Formula	Space group	Case	expt.	Theory	Remark	Formation energy [eV/atom]
ordered Rb0.5Na0.5BiO2	C2	-	-	PBE+D4	doubtful: it relaxed to a cell whose proportions differ from the given one's by over 8%	-1.30
Au1 Th2	I4/mcm	-	-	MACE-MPA-0 (machine-learned potential)	-	-0.43
La3 Mn5 O14 Sn1	P321	-	-	PBE+U	-	-2.51
ordered Ga0.625In0.375N	P3m1	-	-	r2SCAN+SOC	-	-0.37
Gd1 Mg1 Sn1	Pnma	-	-	PBE+U	-	-0.56
ZrTi3N4	I4/mmm	-	-	DFT (PBE)	-	-1.90
Cs1 I3 V1	P63/mmc	ferromagnetic	-	DFT (PBEsol)	-	-1.08
γ-CuTi-type TiAg	-	-	formation enthalpy = -3.199 kJ/mol (powder, direct synthesis calorimetry)	MACE-MPA-0 (machine-learned potential)	-	-0.04
HfO2	Pca21	-	HfO2 (monoclinic, P21/c): formation enthalpy = -1144.7 kJ/mol (298 K)	DFT-LDA	doubtful: it includes the strain energy of another functional's geometry	-3.89
O4 Si1 Zr1	Cmmm	-	O4 Si1 Zr1 (zircon, I41/amd): formation enthalpy = -2033.4 kJ/mol (298 K)	SevenNet-l3i5 (machine-learned potential)	-	-2.78
InGaAl8Sb10	Cm	-	-	DFT (PBEsol)	doubtful: it includes the strain energy of another functional's geometry	-0.11
Cd2 Cu1 Ga1 Se4	Cm	-	-	WC	-	-0.45
ordered K0.5Rb0.5AuO2	Amm2	-	-	DFT-LDA	doubtful: it relaxed to a cell whose proportions differ from the given one's by over 8%	-1.05
S5 Se1 Sn3	P3m1	-	-	r2SCAN+D3(BJ)	-	-0.57
Lu1 O4 Ta1	I-4m2	-	-	DFT (PBE)	-	-3.27
Cr1 S1 Se1 Zn1	Cm	-	-	DFT (PBEsol)	not the ground state; doubtful: it includes the strain energy of another functional's geometry	-0.39
Pt3Ni5Si8	Cm	-	-	DFT (PBE)	-	-0.56
Cd1 Sb2	Pna21	-	-	PET-OMat-S (machine-learned potential)	-	0.01
Br3 I3 Rb2 Sn1	Fmm2	-	-	DFT (PBE)	-	-1.16
ordered CdGe0.5Si0.5O3	R3	-	-	RPBE	doubtful: it includes the strain energy of another functional's geometry	-1.47
Ge1 Mg1 Y1	Cmcm	-	-	DFT-LDA	-	-0.60
Ir1 Ni3 Si2	P-3m1	-	-	DFT (r2SCAN)	doubtful: it includes the strain energy of another functional's geometry	-0.50
Cl1 I1 Sr1	F-43m	-	-	MACE-MPA-0 (machine-learned potential)	-	-2.14
Hf2 K1 O6 Y1	P4/mmm	-	-	DFT (r2SCAN)	-	-3.53